Formula & Symmetry & System & Functional & Remark & Highest Γ-point phonon frequency [cm⁻¹] & observed \\
\hline
Ge1 Li4 Pd4 & I4/mmm, #139 & - & DFT (r2SCAN) & without LO-TO splitting & 440 & - \\
InSe & C2/m & -4.5% uniaxial strain along [001], other dimensions held & rVV10 & doubtful: it relaxed to a cell whose proportions differ from the given one's by over 8%; without LO-TO splitting & 207 & unstrained InSe (gamma (layered), R3m): highest zone-centre phonon = 227 cm⁻¹ (Raman) \\
Al4 N2 P1 Sb1 & Pm, #6 & - & DFT (r2SCAN) & without LO-TO splitting & 666 & - \\
As2 B3 In1 P1 Sb1 & Pm, #6 & - & hybrid DFT (HSE06) & without LO-TO splitting & 757 & - \\
Ir1 Sb1 & P6$_3$/mmc, #194 & under uniaxial strain of +1.2% in the [1-100] direction & hybrid DFT (HSE06) & without LO-TO splitting & 190 & - \\
Cu1 Pt4 & I4/m, #87 & - & hybrid DFT (HSE06) & without LO-TO splitting & 187 & - \\
Fe1 Ni4 & Immm, #71 & (100) biaxial strain, ε$_∥$ = +3%, ε$_⊥$ = 0 & DFT (r2SCAN) & without LO-TO splitting & 241 & - \\
B2 Ca1 O6 Si1 & R-3, #148 & - & MACE-MPA-0 (machine-learned potential) & without LO-TO splitting & 1206 & - \\